Computed values

fluorite ZrO₂ by GW (G0W0 from PBE) -> computed minimum vertical band gap 5.270 eV; vs observed: ZrO2 (monoclinic, P21/c): smallest direct gap = 5.3 eV (electron energy loss spectroscopy)
Ta₃W₂Cr₃N₄ (P4mm, #99), -1.2% biaxial strain in the (001) plane by PBE -> perpendicular strain ε_⊥ along the (001) normal 0.832 %
cubic K₃Bi by SevenNet-l3i5 (machine-learned potential) -> bulk modulus B 12 GPa
LaTaN₂O (Fmmm, #69) by PBE (remark: doubtful) -> electron effective mass m* 0.37 m0
CaCu₅ (P6/mmm, #191), on the lattice of CaZn5 by WC -> N(E) within ~0.2 eV of E_F 0.432 states/eV per atom
h-BN (P6₃/mmc, #194), +2% biaxial strain in the (0001) plane, other dimensions held by HSE06@PBE -> computed minimum vertical band gap 4.626 eV; vs observed: BN (hexagonal (h-BN), P63/mmc): smallest direct gap = 6.4 eV (film, 300 K, photocurrent spectroscopy)
Ge2CO2 (I-4m2), -2% biaxial strain in the (001) plane by PBE+D3(BJ) -> strain energy 8.811 meV per atom, half-trace of the in-plane stress tensor (compression negative) -5.817 GPa
TaNbO5 (Immm), at 4.5 GPa by GLLB-SC -> computed minimum vertical band gap 4.237 eV
Ta₂MoN₃ (P6̄, #174) by PBEsol -> formation energy from the elements -1.00 eV per atom
Ta₂O₅ (I4/mmm, #139) by PBE0@PBE -> computed E_gap 4.13 eV; vs observed: Ta2O5 (phase not stated): band gap = 3.9 eV
SrAu₂ (P6/mmm, #191), -1.5% biaxial strain in the (0001) plane by r2SCAN (remark: without LO-TO splitting) -> highest-frequency Γ mode without LO–TO splitting 134 cm⁻¹
SnMo₂ReS₈ (P6̄m2, #187) by revPBE -> net magnetization 0.03 μB per atom
SiO2 (I41/amd) by LAK -> V/N 8.6 A^3/atom; vs observed: SiO2 (P3121): volume = 12.58 Å³/atom (diffraction)
CdCrSeTe (R3m) by PBE -> net magnetization 1.00 μB per atom
Ca₂CoSi₃ (Pnnm, #58) by PBE -> net magnetization 0.00 μB per atom
La₂ScAlO₆ (P4/mmm, #123) by PBEsol (remark: without LO-TO splitting) -> highest-frequency Γ mode without LO–TO splitting 754 cm⁻¹
GaAlO₃ (Pmn2₁, #31), -1% biaxial strain in the (001) plane by HSE06@PBE -> computed E_gap 4.35 eV; vs observed: GaAlO3 (alloy, R-3c): band gap = 6.45 eV (film, XPS energy-loss onset)
Ti2Ta2Co5Ni (P4mm), -2% uniaxial strain along [001] by PBEsol -> net magnetization 0.08 μB per atom
Ti₄NbN₅ (C2/m, #12) by GFN1-xTB (tight binding) -> bulk modulus B 238 GPa
RuMnO₄ (Cmmm, #65) by PW91 (remark: doubtful) -> N(E) within ~0.2 eV of E_F 0.485 states/eV per atom, spin polarization around the Fermi energy 22.34 %, largest atomic spin magnetic moment 2.336 μ_B
YSc3InN5 (Cm), -1% biaxial strain in the (010) plane by PBEsol -> computed minimum vertical band gap 1.218 eV
InAlO₃ (Pm3̄m, #221), at 2 GPa by PBEsol -> N(E) within ~0.2 eV of E_F 0.253 states/eV per atom
ordered Si₀.₅Sn₀.₅ (Cm, #8), +1.5% uniaxial strain along [010] by PBE+SOC -> computed E_gap 0.00 eV
ordered PtSi₀.₂₅Ge₀.₇₅ (Pm, #6) by PBEsol -> V/N 15.9 A^3/atom
Bi₅SbSe₂Te₇ (P3m1, #156) by r²SCAN+D3(BJ) -> computed E_gap 0.22 eV
ordered In₀.₈Al₀.₂As (I4̄m2, #119), -2.4% uniaxial strain along [100] by PBE+D3 -> strain energy 3.861 meV per atom, σ (uniaxial, tension positive) -1.880 GPa
KI (Pm-3m) by PBEsol+SOC -> computed minimum vertical band gap 3.222 eV; vs observed: KI (Fm-3m): band gap = 6.3 eV (direct)
Pb4Zr2Sb2O13 (Imm2), -3.6% uniaxial strain along [100], other dimensions held by rSCAN -> electron effective mass m* 0.35 m0
NiSi₃P₄ (I4̄2m, #121) by PBEsol -> computed E_gap 0.28 eV
ScTiAl₂O₆ (P3̄m1, #164) by PET-OMat-S (machine-learned potential) -> elastic stiffness constant C44 122.6 GPa
Sr₂ZnTeO₆ (C2/m, #12), -0.75% biaxial strain in the (001) plane by PBEsol -> a 9.629 Å, unit cell dimension b 5.563 Å, unit-cell parameter c 5.692 Å, density ρ 6.190 g/cm3, average nearest-neighbor distance ⟨d_NN⟩ 2.061 Å, d_min(Sr–first shell) 2.501 Å; vs observed: Sr2ZnTeO6 (C2/m): b = 5.62 Å (room-temperature powder XRD, on the paper's own axes)
LiBiO₃ (R3̄c, #167) by WC -> computed E_gap 0.54 eV; vs observed: LiBiO3 (Pccn): band gap = 1.63 eV